formula, symmetry, system, functional, result, expt.
sphalerite (ZnS), -, at 10 GPa, PET-OMat-S (machine-learned potential), volume per atom 18.1 A^3/atom, ZnS (F-43m) at ambient pressure: volume = 19.78 Å³/atom (diffraction)
ZnO, "F-43m, no. 216", +2.4% uniaxial strain along [110], DFT (r2SCAN), volume per atom 11.9 A^3/atom, unstrained ZnO (P63mc): volume = 11.80 Å³/atom (diffraction)
GaAl2NP2, "P3m1, no. 156", -, r2SCAN+rVV10, reciprocal of the direction-averaged inverse hole effective mass 0.318 m0, -
ScCuAs2, P4/nmm, -, DFT (PBEsol), calculated energy band gap 0.00 eV, -